DFT results

r²SCAN+D3 run on Li(H2SeO3)(HSeO3) (space group Pc, no. 7) finished: average volume per atom = 10.5 Å³ per atom; vs measured: volume = 10.82 Å³/atom (diffraction)
rev-vdW-DF2 run on ZnSeO3 (space group Pbca) finished: heat of formation = -1.16 eV atom⁻¹; vs measured: ZnSeO3 (phase not stated): formation enthalpy = -155.9 kcal/mol (298 K)
optB86b-vdW run on tiemannite (HgSe) finished: C33 = 55.0 GPa, C44 = 18.7 GPa, C66 = 18.7 GPa; vs measured: C44 = 22.7 GPa (ultrasonic wave velocities)
G₀W₀@r²SCAN run on Rb3Ta2AsS11 (space group Cc, no. 9), on the r2SCAN+rVV10 structure finished: calculated direct band gap = 3.38 eV; vs measured: optical gap = 2.21 eV (powder, electronic absorption spectroscopy)